formula; space group; system; method; remark; result; measured
Al₃MgB₈; C2/m, monoclinic; -; PET-OMat-S (machine-learned potential); -; E_f -0.1 eV/atom; -
FeNa₄O₃; Cc, monoclinic; FM spin arrangement; r2SCAN; -; net spin moment 0.5 Bohr magnetons per atom; -
beta-trigermanium tetranitride; -; +1.2% biaxial strain parallel to (0001); PBEsol; -; "unit-cell edge length a 8.191 angstrom; lattice parameter c 3.081 angstrom; crystallographic density Dx 5.082 g/cm3; average nearest-neighbor distance 1.855 angstrom; smallest first-neighbour distance of nitrogen 1.854 angstrom; longest N–X distance (X = first-shell neighbor) 1.873 angstrom"; "unstrained Ge3N4 (P63/m): a = 8.038, c = 3.074 Å (powder); unstrained Ge3N4 (rhombohedral, R-3): density 5.25 g/cm³ (pycnometry)"
GeTe; Fm-3m; on the lattice of MnTe; PBEsol; "doubtful; without LO-TO splitting"; highest phonon wavenumber at q = 0 (without LO–TO splitting) 93 cm-1; unstrained GeTe (rhombohedral, R3m): highest zone-centre phonon 122 cm⁻¹ (A1 mode, Raman)
AlCuAsBr; I2₁2₁2₁, orthorhombic; -; PBE+D3(BJ); -; electron effective mass m* 0.17 m_e; -
TaNbC2; P-6m2; +1.6% biaxial strain in the (0001) plane; r2SCAN; without LO-TO splitting; highest phonon wavenumber at q = 0 (without LO–TO splitting) 690 cm-1; -
Co₆MgGe₆; P6/mmm, hexagonal; +1% biaxial strain parallel to (10-10); PBE; -; "DOS near EF (about ±0.4 eV) 0.631 states/eV per atom; energy difference ΔE with respect to the unstrained lattice 2.964 meV/atom; avg. in-plane stress (+ = tension) 3.373 GPa"; -
Ca₃AsSb; Pmm2, orthorhombic; -; PET-OMAD-S (machine-learned potential); without LO-TO splitting; highest phonon wavenumber at q = 0 (without LO–TO splitting) 241 cm-1; -
In₂GaP₂Bi; P3m1, trigonal; -; SevenNet-l3i5 (machine-learned potential); -; volume 28 Å³ per atom; -
silver gallium disulfide; Amm2, orthorhombic; -; PBEsol; -; E_f -0.3 eV/atom; AgGaS2 (I-42d): formation enthalpy -302.8 kJ/mol, or -0.7846 eV/atom (298 K, EMF)
CuLi; Pm-3m, cubic; -; PBE; -; "crystallographic density Dx 4.553 g/cm3; average nearest-neighbor distance 2.556 angstrom; unit-cell edge length a 2.951 angstrom; mean bond length between the Cu site and its 8 nearest neighbours 2.556 angstrom"; -
Zr₂SnHfO₆Te₂; Fmm2, orthorhombic; -; SevenNet-0 (machine-learned potential); -; E_f -2.3 eV/atom; -
TaFeCaPbO₆; F-43m, cubic; at 3 GPa; PBE; -; net spin moment 0.1 Bohr magnetons per atom; -
ordered Ga₀.₇₅Al₀.₂₅N; P3m1, trigonal; -2.25% strain along [0001], no Poisson relaxation; PBE; -; "average nearest-neighbor distance 1.928 angstrom; smallest first-neighbour distance of gallium 1.945 angstrom; longest Ga–X distance (X = first-shell neighbor) 1.958 angstrom"; -
ordered Hf₀.₂₅Ti₀.₇₅O₂; Cmmm, orthorhombic; -; CHGNet 0.3.0 (machine-learned potential); -; volume 11 Å³ per atom; -
Sn₂KAsBr₂; P-6m2, hexagonal; -; rev-vdW-DF2; without LO-TO splitting; highest phonon wavenumber at q = 0 (without LO–TO splitting) 159 cm-1; -
ZnMn₆GeC₂; P4/mmm, tetragonal; -; PET-OMat-S (machine-learned potential); -; "isotropic shear modulus μ (Hill approximation) 74.09 GPa; E_VRH 188.4 GPa; elastic stiffness constant C11 301.7 GPa; elastic stiffness constant C12 67.53 GPa; elastic stiffness constant C13 59.85 GPa; elastic stiffness constant C33 261.6 GPa"; -
SnMnCaO₄; Imma, orthorhombic; +3% strain applied along the [100] axis; rigid-ion Morse (force field); -; volume 14 Å³ per atom; -
ordered GaP₀.₅As₀.₂₅Sb₀.₂₅; P-42m, tetragonal; -; GFN1-xTB (tight binding); -; "isotropic shear modulus μ (Hill approximation) 29.71 GPa; E_VRH 77.09 GPa; elastic stiffness constant C11 91.95 GPa; elastic stiffness constant C12 50.45 GPa; elastic stiffness constant C13 48.60 GPa; elastic stiffness constant C33 91.42 GPa"; -
Sr2RuNbO6; P4/mmm; +2% uniaxial strain along [110]; MACE-MPA-0 (machine-learned potential); -; volume 13 Å³ per atom; -
In2GaSb2As; Imm2; -; MACE-MPA-0 (machine-learned potential); -; elastic Debye temperature θD 205.8 K; -
FeCrAs; P-62m, hexagonal; -; PBE; not the ground state; "DOS near EF (about ±0.2 eV) 0.922 states/eV per atom; spin polarization P close to the Fermi level 26.29 %; largest local magnetic moment (spin contribution) 2.386 Bohr magnetons"; ordered moment 0.89 μB (single crystal, for Cr, 2.5 K, single-crystal neutron diffraction)
HfSiC₂; P3m1, trigonal; -; PET-OMat-S (machine-learned potential); -; E_f -0.1 eV/atom; -
Si5GeN8; Pm; -1.5% uniaxial strain along [100]; GFN1-xTB (tight binding); -; "energy difference ΔE with respect to the unstrained lattice 1.602 meV/atom; uniaxial stress (tension positive) -2.920 GPa"; -
TaTiGe₂Si₂; F222, orthorhombic; -2.25% strain along [100], no Poisson relaxation; PBEsol; -; "DOS near EF (about ±0.2 eV) 0.272 states/eV per atom; energy difference ΔE with respect to the unstrained lattice 8.733 meV/atom; uniaxial stress (tension positive) -8.369 GPa"; -
Cd₆B₂C₃O₃; Pmm2, orthorhombic; -; LDA; -; E_f 0.1 eV/atom; -
dimagnesium silicate; P-3m1, trigonal; at 7.5 GPa; rigid-ion Morse (force field); -; enthalpy relative to the Pnma phase 72.88 meV/atom; -
In₅Rh₂Mn; P-1, triclinic; -; PBE; -; volume 20 Å³ per atom; -
bismuth oxyselenide; I4/mmm, tetragonal; -; r2SCAN; -; calculated energy gap 0.8 eV; -
ordered Mg₀.₅Zn₀.₅S₀.₇₅Se₀.₂₅; P1, triclinic; Cm-type order, 50% pairs of dissimilar atoms; B3LYP; -; calculated energy gap 3.6 eV; -
rock-salt zirconium(III) nitride; -; -; PET-OMAD-S (machine-learned potential); -; "isotropic shear modulus μ (Hill approximation) 135.1 GPa; E_VRH 341.4 GPa; elastic stiffness constant C11 532.9 GPa; elastic stiffness constant C12 94.82 GPa; elastic stiffness constant C44 96.66 GPa; ν_VRH 0.264"; shear modulus 159 GPa (NaCl type), Young's modulus 510 GPa (fcc), C11 471 GPa (295 K, neutron scattering), C12 88 GPa (rock salt), C44 138 GPa (295 K, neutron scattering), Poisson's ratio 0.25
Ga₆P₄SbAs; Cm, monoclinic; -; PET-OMAD-S+D3(BJ) (machine-learned potential); -; E_f -0.3 eV/atom; -